Calculated properties

rigid-ion Morse (force field) predicts that ordered Sr₀.₅Ca₀.₅SnO₃ in P4/mmm has an atomic volume of 13.2 Å³ per atom.
r2SCAN predicts that Sc₂YN₃ in P-3m1 has an atomic volume of 12.5 Å³ per atom.
PBEsol gives ordered RbCuSe₀.₅Te₀.₅ in P4mm an atomic volume of 26.2 Å³ per atom.
PBE+D3(BJ) predicts that Ga₂NP in P-6m2 has an atomic volume of 17.3 Å³ per atom.
rev-vdW-DF2 predicts that GeBi₂Sb₂Te₇ in P-3m1 has an atomic volume of 32.5 Å³ per atom.
MACE-MPA-0 (machine-learned potential) gives Ni₃Au in Imm2 (biaxial ε∥ = +0.5%, (010) plane) an atomic volume of 12.9 Å³ per atom.
PBE gives CoZn5O6 in Cm (remark: not the ground state) an atomic volume of 12.3 Å³ per atom.
PBEsol+D3(BJ) gives beta-antimony(III,V) oxide in C2/c (uniaxially strained by +1.6% along [001]) an atomic volume of 12.6 Å³ per atom. In experiments on unstrained SbO2 (C2/c), the volume is 12.66 Å³/atom (diffraction).